| Crystal | Space group | Case | Theory | Remark | Computed band gap [eV] | measured |
|---|---|---|---|---|---|---|
| CoIn2Ni | P4/mmm, no. 123 | - | LDA (VWN) | - | 0.00 | - |
| TaNbHf3Mn | R3m | - | PW91 | - | 0.00 | - |
| F6PtZn | R-3, no. 148 | uniaxial strain ε = -0.5% along [11-20] | r2SCAN meta-GGA | doubtful: the differences between the cells may be largely numerical noise or rounding | 2.69 | - |
| cubic perovskite CsCdF3 | Pm-3m | +3% biaxial strain in the (111) plane | DFT (PBEsol) | - | 3.11 | - |
| AlSn2N | P63/mmc | on the lattice of InSn2N | LAK | - | 0.00 | - |
| hafnon (hafnium(IV) silicate) | - | uniaxial strain ε = +3.6% along [100] | revPBE | - | 5.22 | unstrained HfSiO4 (amorphous): band gap 6.0 eV |
| gallium sesquioxide (Ga2O3) | R-3, no. 148 | lattice parameters set to Al2O3 values | GLLB-SC | - | 6.44 | unstrained Ga2O3 (β, C2/m): band gap 4.85 eV |
| nickel monosilicide (NiSi) | Pmmn, no. 59 | uniaxial ε_[001] = -4.5%, ε⊥ = 0 | MS2 | - | 0.00 | unstrained NiSi (Pnma): band gap 0 eV (a metal, no gap) |
| CoMoTi | Ima2, no. 46 | biaxially strained by +2.4% in the (100) plane | PW91 | - | 0.00 | - |
| AlGa4InN6 | Cm, no. 8 | biaxially strained by -1% in the (010) plane | HSE06@PBE | - | 2.93 | - |
| MgZn2O3 | P-3m1 | at 3 GPa | HSEsol | - | 3.50 | MgZn2O3 (alloy, P63mc): band gap 3.99 eV (film, optical transmission) |
| aluminium nitride (AlN) | - | - | GW (G0W0@PBE) | - | 5.65 | band gap 6.2 eV (wurtzite, 300 K, direct) |
| Mg2PdZn | P4/mmm, no. 123 | uniaxial strain ε = -0.5% along [001] | revPBE | - | 0.00 | - |
| Heusler MnPd2Ge | Fm-3m | -1.5% biaxial strain in the (001) plane | WC | - | 0.00 | - |
| MnCo2NiB4 | Pm | - | r2SCAN meta-GGA | - | 0.00 | - |
| KO2STa | P4/mmm, no. 123 | - | DFT-LDA | - | 0.67 | - |
| TaNbO5 | P2/m | - | rSCAN | - | 2.16 | - |
| ordered Cd0.5Hg0.5Se0.5Te0.5 | P3m1, no. 156 | biaxially strained by -2% in the (0001) plane | HSEsol | - | 0.00 | - |
| Br2LiTl | P4/mmm, no. 123 | - | HSE06@PBE | - | 2.46 | - |
| thortveitite-type indium digermanate | - | - | mBJ | - | 4.01 | band gap 4.43 eV |
| ordered In0.5Ga0.5S | R3m, no. 160 | lattice parameters set to InGaSe2 values | HSE06@PBE | - | 1.02 | - |
| AlGeN2 | P6_3/mmc, no. 194 | - | DFT (PBEsol) | - | 0.00 | - |
| ordered Ga0.5Al0.5As | P3m1, no. 156 | - | DFT (PBE) | - | 0.59 | - |
| Mo3NbTaTi | Cmm2, no. 35 | - | PW91 | - | 0.00 | - |